Calculated properties

[r2SCANh] CaZn7Te8O32 [C2, No. 5]: volume = 11.3 Å^3/atom
[r2SCAN] ordered ZnSiAs1.5P0.5 [C2, No. 5]: volume = 20.8 Å^3/atom
[r2SCAN] neodymium rhodium arsenide NdRh2As [Cmcm, No. 63]: volume = 18.9 Å^3/atom
[r2SCAN] barium palladium arsenide Ba2Pd5As3 [Ibam, No. 72]: volume = 21.2 Å^3/atom
[r2SCANh] ScIn8Ga16Al7O48 [C2, No. 5]: volume = 11.1 Å^3/atom
[r2SCAN] scandium iron silicide ScFeSi [Pnma, No. 62]: volume = 15.4 Å^3/atom
[r2SCAN] AuPSe [Pnma, No. 62]: volume = 22.2 Å^3/atom
[r2SCAN+rVV10] MgBr2 [R-3m]: volume = 26.6 Å^3/atom
[r2SCAN] Sr3Tl2Sn intermetallic [Cmmm, No. 65]: volume = 33.5 Å^3/atom
[r2SCAN] magnesium manganese tungsten oxide Mg2MnWO6 [P2_1/c, No. 14]: volume = 10.6 Å^3/atom
[HSE06+D3] lead tin sulfide PbSnS2 [Pmc2_1, No. 26]: volume = 24.0 Å^3/atom
[r2SCAN] Cu3SbS4 [Pmn21]: volume = 19.4 Å^3/atom [measured: Cu3SbS4 (I-42m): volume 19.55 Å³/atom (diffraction)]
[r2SCAN+U+rVV10] LaNi4(AsO3)(AsO5)(AsO4) [P1, No. 1]: volume = 11.4 Å^3/atom
[r2SCAN] Hg3OCl4 [P2_13, No. 198]: volume = 25.3 Å^3/atom [measured: volume 24.81 Å³/atom (diffraction)]
[r2SCAN+rVV10] cesium zirconium iodide CsZr2I9 [P2/c, No. 13]: volume = 41.6 Å^3/atom
[r2SCAN+rVV10] SrSm2S2F4 [I4/mmm]: volume = 16.6 Å^3/atom
[r2SCAN] AcN2 [C2/c]: volume = 16.1 Å^3/atom
[r2SCAN] PtCu6 intermetallic [R-3, No. 148]: volume = 12.1 Å^3/atom
[r2SCAN] Th2Re2Si2C [C2/m]: volume = 18.5 Å^3/atom
[r2SCAN+rVV10] CuAu-I Ga0.5Al0.5As: volume = 22.6 Å^3/atom
[r2SCAN] Ti4SiN3 [P6_3/mmc, No. 194]: volume = 10.9 Å^3/atom
[r2SCAN] lithium copper germanide Li2CuGe2 [R-3m, No. 166]: volume = 14.4 Å^3/atom
[r2SCAN+rVV10] Ag2GeS3 [Cc, No. 9]: volume = 21.0 Å^3/atom [measured: Ag2GeS3 (Cmc21): volume 22.06 Å³/atom (diffraction)]
[r2SCAN] calcium palladium silicide CaPd3Si2 [C2/m, No. 12]: volume = 16.8 Å^3/atom
[r2SCAN] cupric oxide (CuO) [P4_2/mmc, No. 131]: volume = 10.8 Å^3/atom [measured: CuO (C2/c): volume 10.13 Å³/atom (diffraction)]
[r2SCAN+rVV10] zinc molybdate (ZnMoO4) [P2/c, No. 13]: volume = 10.8 Å^3/atom [measured: ZnMoO4 (P-1): volume 14.27 Å³/atom (diffraction)]
[r2SCAN+rVV10] lanthanum copper silicide La3CuSi2 [Pnma, No. 62], no spin: volume = 25.3 Å^3/atom
[r2SCAN] AgAu intermetallic [R-3m, No. 166]: volume = 17.4 Å^3/atom
[r2SCAN] yttrium indium oxide Y6In2O [Fm-3m, No. 225]: volume = 25.4 Å^3/atom
[r2SCAN] BaCu2Ga intermetallic [R-3m, No. 166]: volume = 22.4 Å^3/atom
[r2SCAN+rVV10] scheelite-type KTcO4 [I41/a]: volume = 16.2 Å^3/atom [measured: volume 16.99 Å³/atom (diffraction)]
[r2SCANh] Ti15RuS32 [R-3m]: volume = 19.4 Å^3/atom